DFT results

With PBE0, we obtain for Al3NP2 (C222) (+2% uniaxial strain along [100]) (remark: doubtful: the step to a band edge, which was taken from another method's bands, may not hold here) a calculated minimum direct band gap of 1.820 eV.
With PBEsol, we obtain for defect chalcopyrite cadmium thioaluminate (+1.2% biaxial strain in the (110) plane) a calculated minimum direct band gap of 2.788 eV. In the lab, unstrained CdAl2S4 (I-4) shows a band gap of 3.82 eV (single crystal, 295 K, transmittance and reflectance).
Calculations on PF4Cl (P4/nmm) with PBE yield a calculated minimum direct band gap of 2.437 eV.
Calculations on wurtzite AlAs (P63mc) (-3% biaxial strain in the (0001) plane) with PBE yield a calculated minimum direct band gap of 1.948 eV. Experiment gives unstrained AlAs (F-43m) a smallest direct gap of 3.02 eV (298 K, at zone centre).
With LDA, we obtain for tantalum vanadium oxide (TaVO5) (I4mm) (on the lattice of TaNbO5) (remark: doubtful: the gap is so narrow that the bands may be crossed or inverted) a calculated minimum direct band gap of 0.015 eV.
Calculations on ordered AlSe0.75S0.25 (P3m1) with GW (G0W0@PBE) yield a calculated minimum direct band gap of 3.329 eV.
With GFN1-xTB (tight binding), we obtain for PbGeSi4N8 (Pm) a calculated minimum direct band gap of 2.139 eV.
With SCAN, we obtain for ordered Ge0.75Si0.25O2 (Cmmm) (+1% biaxial strain in the (001) plane) a calculated minimum direct band gap of 2.742 eV.